DFT results

Crystal, Space group, System, Method, Result, measured
heptascandium decachloride, C2/m, "(001) biaxial strain, ε = -1%", DFT-PBEsol, cell parameter a 18.60 angstrom; lattice parameter b 3.463 angstrom; length of lattice vector c 12.29 angstrom; ρ_calc 2.810 g/cm³; average nearest-neighbor distance 2.501 angstrom; minimum first-shell distance around Sc 2.421 angstrom, "Sc7Cl10 (C2/m): a = 18.62, b = 3.537, c = 12.25 Å (single crystal, single-crystal X-ray diffraction, on the paper's own axes)"
Ge3Si5, Cmm2, at 2 GPa, CHGNet 0.3.0 (machine-learned potential), average volume per atom 21.1 A^3/atom, -
galena (lead sulfide), Fm-3m, "(001) biaxial strain, ε = -0.75%", optB86b-vdW, average volume per atom 26.0 A^3/atom, "unstrained PbS (Fm-3m): volume 25.91 Å³/atom (150 K, diffraction)"
PbSnHfTiO6, F-43m, -, DFT-PBEsol, ρ_calc 8.390 g/cm³; average nearest-neighbor distance 2.136 angstrom; cell parameter a 8.006 angstrom; mean distance d_avg of the 12 nearest atoms from the Pb site 2.831 angstrom, -